Simulation summary

ZrRuCoAl (F-43m) was studied in HSE06 (remark: doubtful), where its theoretical smallest direct gap equals 0.726 eV.
Within HSE06, Sr4Zr3TiO12 (P4/mmm) (at 2 GPa) is found to have a theoretical smallest direct gap of 3.658 eV.
When unstrained Ta2O5 (Amm2) is measured, the band gap is 4.0 eV (powder, diffuse reflectance). B-Ta2O5 (C2/c, monoclinic) (-4.5% axial strain in the [100] direction) was studied in LAK, where its theoretical smallest direct gap equals 4.259 eV.
Within mBJ, AgAuCdO2 (C2/c) is found to have a theoretical smallest direct gap of 0.844 eV.
Within HSE06, Cd2 Se3 Te2 Zn3 (R3m, rhombohedral) (2 GPa) is found to have a theoretical smallest direct gap of 0.909 eV.
Within GLLB-SC, Rh4 S3 Sb4 Se1 (R3, rhombohedral) (under biaxial strain of +3% in the (0001) plane, other dimensions fixed) is found to have a theoretical smallest direct gap of 1.448 eV.
When unstrained ZnV2O6 (C2/m) is measured, the smallest direct gap is 2.6 eV (powder, diffuse reflectance). brannerite-type ZnV2O6 (-3% biaxial strain parallel to (010)) was studied in r2SCAN0, where its theoretical smallest direct gap equals 4.554 eV.
Pt2SSe (P-4m2) was studied in LAK, where its theoretical smallest direct gap equals 0.649 eV.